Computed values

According to HSEsol, Sn₈LiRb₄TeBr₁₉ (P1) has an average volume per atom of 31.9 Å³/atom.
According to r2SCAN+rVV10, CoTiSi (P-62m) has an average volume per atom of 12.8 Å³/atom.
At the r2SCAN+rVV10 level, TlAgBi2SnSe2S3 (P3m1) shows an average volume per atom of 26.4 Å³/atom.
At the HSE06 level, MnZnS₂ (Pmc2₁) shows an average volume per atom of 21.1 Å³/atom.
At the r2SCAN level, W₂BaCs₂O₈ (R-3m) shows an average volume per atom of 20.0 Å³/atom.
According to r2SCAN, CuGe₂P₃ (Imm2) has an average volume per atom of 19.1 Å³/atom.
At the LDA level, Ti2V2W2Zn (I4/mmm) shows an average volume per atom of 14.3 Å³/atom.
According to r2SCAN+rVV10, AlGe2Si2As (Pmn21) has an average volume per atom of 21.7 Å³/atom.
At the r2SCAN level, PbGe₅O₁₂ (P2) shows an average volume per atom of 9.9 Å³/atom.
According to r2SCAN+U, CuTlO (I4₁/a) has an average volume per atom of 19.7 Å³/atom.
At the r2SCAN level, Mg6Pt3Sn (P4/mmm) shows an average volume per atom of 17.9 Å³/atom.
According to r2SCAN, Th₄LuLa₂N₇ (P1) has an average volume per atom of 17.0 Å³/atom.
At the r2SCAN level, NbTaTiO₄N₂ (P-1) shows an average volume per atom of 10.4 Å³/atom.
At the r2SCAN level, Sr2CaGe2N2 (P21/m) shows an average volume per atom of 21.3 Å³/atom.
According to r2SCAN+U, CuTlO₂ (Cmcm) has an average volume per atom of 16.8 Å³/atom.
According to HSE06, Pt₂GeP₂S (Pc) has an average volume per atom of 16.1 Å³/atom.
According to HSE06, TaTlO₃ (R-3) has an average volume per atom of 20.6 Å³/atom.
According to r2SCAN, TiMgLi₂O₄ (Pc) has an average volume per atom of 11.2 Å³/atom.
According to r2SCAN, FeHg₃S₄ (Pmm2) has an average volume per atom of 24.1 Å³/atom.
According to r2SCAN, Re₂WN (P-3m1) has an average volume per atom of 12.5 Å³/atom.
At the r2SCAN level, TeO2 (Fm-3m) shows an average volume per atom of 12.7 Å³/atom. In the lab, TeO2 (P41212) shows a volume of 14.66 Å³/atom (diffraction).
According to r2SCAN, ScO (P-6m2) has an average volume per atom of 11.3 Å³/atom.
According to HSE06, SnPb₂GeTe₄ (R3m) has an average volume per atom of 32.4 Å³/atom.
According to r2SCAN+rVV10, Rh₂BiAsTe₂ (P2₁) has an average volume per atom of 21.6 Å³/atom.
According to HSE06, Al₂CuAsSe₂ (I-4m2) has an average volume per atom of 22.3 Å³/atom.
According to r2SCAN+U, Ni₂PbF₆ (P-31m) has an average volume per atom of 14.2 Å³/atom.
At the r2SCAN level, IrTa3O9 (P6322) shows an average volume per atom of 12.7 Å³/atom.
According to r2SCAN, VSi₂ (Fddd) has an average volume per atom of 12.5 Å³/atom. Experimentally, VSi2 (P6422) has a volume of 12.82 Å³/atom (diffraction).
According to HSEsol, Ca₂InO₄H₃ (R3m) has an average volume per atom of 12.9 Å³/atom.
According to r2SCAN, BeZnS₂ (P-4m2) has an average volume per atom of 16.9 Å³/atom.
At the r2SCAN+rVV10 level, SnBa₂SbO₆ (I4/mmm) shows an average volume per atom of 14.6 Å³/atom.
At the r2SCANh level, AuCdCsTe₂ (Cccm) shows an average volume per atom of 37.4 Å³/atom.